Calculated properties

DFT-r2SCAN run on Ga7AgBa2 (space group P-4m2, #115) finished: ρ_calc = 6.41 g/cm3, E_compound − E_competing phases = 8 meV per atom, cohesive energy (E_coh) = 3.14 eV/atom, electronic density of states at the Fermi level N(EF) = 0.32 per eV per atom
DFT-r2SCAN run on ZnCuAgSiTe4 (space group I-4, #82), (110)-oriented surface finished: surface energy σ = 0.44 J/m^2
r2SCAN+U run on NiPdF6 (space group R-3), (0001) surface finished: surface energy σ = 0.74 J/m^2
derived from AMSET without the carriers' screening of phonons (r2SCAN's bands fitted to HSE06's, with spin-orbit coupling), and from the phonons' Boltzmann equation (r2SCAN) run on GaZn2CuTe4 (space group I-42m, #121) finished: dimensionless figure of merit at 600 K, optimized over hole concentration, with the phonon thermal conductivity scaled from 300 K = 0.185
Boltzmann equation in r2SCAN run on GaScO3 (space group P63cm, #185) finished: proportion of κL due to wave-like phonon tunnelling at 300 K (Boltzmann equation, r2SCAN) = 6.00 %, max-to-min anisotropy ratio of the phonon thermal conductivity at 300 K from r²SCAN BTE calculations = 1.04, lattice thermal conductivity along the least conductive direction at 300 K (BTE, r2SCAN) = 12.84 W/mK, mean phonon Γ/ω at 300 K (r2SCAN BTE) = 1.70 %, r2SCAN BTE lattice thermal conductivity at 300 K, averaged over x, y and z = 13.02 W/mK, average lattice thermal conductivity at 300 K for a grain size of 20 nm (r2SCAN) = 4.44 W/mK
DFT-r2SCAN run on magnesium thiocyanate (space group C2/m, #12) finished: net spin moment = 0.00 Bohr magnetons per atom
DFT-r2SCAN run on HoNiC2 (space group Amm2) finished: shear modulus = 108 GPa, E-modulus = 269 GPa
DFT-r2SCAN run on ZrHf2N2 (space group R-3m, #166) finished: V/N = 14.1 A^3/atom
DFT-r2SCAN run on cubic antiperovskite BiSr3N finished: aa component of the lattice thermal conductivity tensor at 300 K (BTE with r2SCAN force constants) = 2.86 W/mK, lattice thermal conductivity along the b axis at 300 K (BTE, r2SCAN) = 2.86 W/mK, c-axis phonon thermal conductivity κph at T = 300 K (Boltzmann transport equation, r²SCAN meta-GGA) = 2.86 W/mK, cutoff MFP giving half of the total lattice thermal conductivity at 300 K by the BTE with the r2SCAN meta-GGA = 6.9 nm, r2SCAN-BTE orientationally averaged lattice thermal conductivity at 300 K in the isotopically pure limit = 2.87 W/mK, τ_4ph⁻¹/τ_tot⁻¹ for heat-carrying modes (r2SCAN-BTE, T = 300 K) = 15.2 %
r2SCAN+rVV10 run on PtZnSr3O6 (space group R-3c, #167), (12-32)-oriented surface finished: surface energy σ = 1.45 J/m^2
DFT-HSE06 run on copper aluminum ditelluride (space group I-42d, #122) finished: HSE06 lattice thermal conductivity in the a direction at 300 K from the phonon BTE = 8.34 W/mK, HSE06 phonon thermal conductivity in the b direction at 300 K from Boltzmann transport theory = 8.34 W/mK, phonon thermal conductivity along c at 300 K from Boltzmann transport calculations with the HSE06 hybrid functional = 8.49 W/mK, phonon mean free path at which the normalized cumulative κL reaches 0.5 (BTE with HSE06, T = 300 K) = 137.9 nm, Tr(κL)/3 of the isotope-pure crystal at 300 K from the phonon Boltzmann equation with HSE06 = 8.54 W/mK, HSE06-BTE ratio of four-phonon to total scattering for heat-conducting modes at T = 300 K = 16.0 % [lab value: thermal conductivity 5.6 W/(m K) (300 K, less the electrons' part), thermal conductivity 0.032 W/(cm K), or 3.2 W/(m K) (chalcopyrite)]
Boltzmann equation in the hybrid HSE06 run on GaCuSeS (space group I212121, #24) finished: relative coherence contribution to the lattice thermal conductivity at 300 K (BTE, HSE06) = 2.08 %, ratio of the largest to the smallest principal lattice thermal conductivity at 300 K calculated with the HSE06 hybrid functional = 1.08, smallest principal value of the lattice thermal conductivity tensor at 300 K (HSE06) = 6.32 W/mK, mean relative phonon linewidth at 300 K (HSE06) = 2.9 %, orientationally averaged κph at T = 300 K from the BTE with HSE06 force constants = 6.60 W/mK